According to DFT (LDA), Co₂Si₃Ti₃ (space group Cmcm) has a DOS within ~0.4 eV of EF of 0.801 states/eV per atom.
According to DFT-r2SCAN, the (11-20) surface of FeCN2 (space group P63/mmc) (6.1 Å film) (remark: not the ground state) has a magnetic moment of 1.00 μ_B/atom.
At the DFT-r2SCAN level, Ge₃Si₅Sn₂ (space group Cm) shows a lattice parameter along the a axis of 13.42 Å, a b-axis length of 4.036 Å, a lattice constant c of 9.906 Å, a crystal density of 4.230 g cm⁻³, a ⟨dNN⟩ of 2.425 Å and a conventional unit-cell parameter β of 119.3 deg.
According to r2SCAN+rVV10, a (100) slab of BiFO₂Pb (space group P2₁/m) (12.3 Å thick film) has a calculated band-gap energy of 3.09 eV.
At the DFT-PBEsol level, a Pt_Bi center (next to 3 S) in sulphotsumoite (Bi₃STe₂) (substituted fraction x = 1/18) shows a calculated energy separation between the highest filled and lowest empty states of 0.000 eV.
According to r2SCAN+SOC, a neutral V_Zr center (15-fold site) in NPtZr₃ (space group Cmcm) (30-atom simulation cell, with respect to the elemental phases) (remark: doubtful: it includes the strain energy of another functional's geometry) has a defect formation energy of 3.83 eV.
At the r2SCAN+SOC level, a (001) slab of Ca₂N₅W₂ (space group C2/m) (11.4 Å thick film) shows a work function φ of 2.72 eV.
At the DFT-r2SCAN level, As₂Cu₄Sr (space group P4₂/mnm) shows a DOS within ~0.4 eV of EF of 0.226 states/eV per atom.
According to DFT-PBEsol, a neutral Nb_Ta center in Mo₃Nb₂Ta (space group Pmma) (24-atom simulation cell) has a DOS within ~0.4 eV of EF of 0.715 states/eV per atom.
At the DFT-HSE06 level, a Cd_Al center (5-fold site) in andalusite (Al₂O₅Si) (substituted fraction x = 1/8) shows a lattice parameter along the a axis of 8.001 Å, a b-axis length of 8.005 Å, a lattice constant c of 5.614 Å, a ⟨dNN⟩ (dopant site, 5-fold coordination) of 2.067 Å and a per-atom volume change ΔV/V0 of 5.189 %.
According to DFT-PBEsol, the (100) surface of SrBe2PAs (space group I4mm) (3.7 Å film) (remark: doubtful: the cells may differ in a second way, such as a distortion that only some of them made, so their differences needn't come from the stated change) has an E_surf of 0.69 J/m².
According to DFT-PBEsol, Sr2Sc4SO7 (space group C2/m) has an average volume per atom of 13.4 A^3/atom.
At the DFT-HSE06 level, a (110) slab of Mg₂STe (space group I-42d) (10.7 Å thick film) shows an E_vac − E_VBM of 6.34 eV.
At the DFT-r2SCAN level, a (10-11) slab of Cl₆Cr₂In (space group P-31m) (12.7 Å thick film) shows a ⟨dNN⟩ of 2.421 Å, a film thickness (nucleus to nucleus) of 11.54 Å and a shortest interatomic contact of 2.343 Å.
At the Stillinger-Weber (force field) level, Hg₆SSeTe₄ (space group Cm) shows an average volume per atom of 31.1 A^3/atom.
At the DFT-r2SCAN level, Cs2InBiI6 (space group R-3) shows an effective mass of electrons of 0.16 m₀.
According to AM05, a neutral B_As center (site 1 of 2) in AsB₃N₂ (space group P3m1) (48-atom simulation cell) has a DOS within ~0.4 eV of EF of 0.073 states/eV per atom.
At the DFT (LDA) level, a (001) slab of AuNb₄ (space group C2/m) (10.8 Å thick film) (remark: doubtful: it includes the strain energy of another functional's geometry) shows an E_surf of 2.65 J/m².
According to DFT-PBEsol, a Fe_Cr center (site 2 of 3) in B₆Cr₅ (space group Cmmm) (substituted fraction x = 1/20) has a DOS within ~0.4 eV of EF of 0.658 states/eV per atom, a spin polarization near EF of 1.27 %, a net μ_spin per cell of 2.307 μ_B and a max. atomic spin moment ms of 1.394 μ_B.
At the DFT-HSE06 level, a Sb_Te center (site 1 of 2) in Cd₄HgS₃Te₂ (space group Cm) (substituted fraction x = 1/6) (remark: doubtful) shows a net μ_spin per cell of 0.000 μ_B and a max. atomic spin moment ms of 0.000 μ_B.
According to rVV10, a freestanding sheet of ReS₄Se₂W₂ (space group Cm) (2L) has a cleavage energy of 0.53 J/m².
According to DFT (LDA), a (11-20) slab of AlAs₂Ga₄P₃ (space group R3m) (3.9 Å thick film) (remark: doubtful: it includes the strain energy of another functional's geometry) has an E_surf of 0.74 J/m².
According to DFT-r2SCAN, the (001) surface of Ni3Ge4 (space group C2/m) (4.7 Å film) has a work function φ of 4.58 eV.
According to DFT-HSE06, a Co_Sn center in cassiterite (tin dioxide) (substituted fraction x = 1/8) has a calculated width of the largest electronic gap close to EF of 1.541 eV, a calculated energy separation between the highest filled and lowest empty states of 1.541 eV, a net μ_spin per cell of 1 μ_B and a max. atomic spin moment ms of 1.139 μ_B. When SnO2 (P42/mnm) is measured, the band gap is 3.6 eV (n-type).
At the DFT (LDA) level, BBr₅Sc₂Y₂ (space group C2/m) shows a DOS within ~0.4 eV of EF of 0.413 states/eV per atom.
According to optB88-vdW, Si substituting for S (site 4 of 6) in NbS3-I (space group P-1) (1 in 24) has a calculated width of the largest electronic gap close to EF of 0.260 eV and a calculated energy separation between the highest filled and lowest empty states of 0.260 eV. When undoped NbS3 (P-1) is measured, the band gap is 1.0 eV (photoconduction edge).
At the DFT-r2SCAN level, a (001) slab of Fe₄Zn₃ (space group I4/mmm) (10.0 Å thick film) (remark: doubtful) shows an E_surf of 1.16 J/m².
According to DFT-HSE06, a neutral V_Si center (site 1 of 3) in GaLa₂Pt₃Si₄ (space group P-4m2) (30-atom simulation cell, with respect to the elemental phases) (remark: doubtful: it includes the strain energy of another functional's geometry) has a defect formation energy of 2.13 eV.
At the DFT-HSE06 level, a (110)-oriented slab of Au₂CuTa (thickness t ≈ 8 Å) shows a calculated band-gap energy of 0.00 eV.
At the DFT-r2SCAN level, a neutral Sb_Ga center (4-fold site) in Ga₃Pt₄SbSr₂ (space group P-4m2) (30-atom simulation cell) shows a mean outward displacement of first-shell atoms from the defect site of 0.093 Å and a maximum atomic displacement in the host lattice of 0.101 Å.
According to DFT-r2SCAN, the (001) surface of Pt2Pd8Sn (space group C2/m) (5.9 Å film) has an E_surf of 2.00 J/m².
According to r2SCAN+SOC, a (110) slab of Li₄O₅U (space group I4/m) (18.9 Å thick film) has an E_vac − E_VBM of 5.35 eV.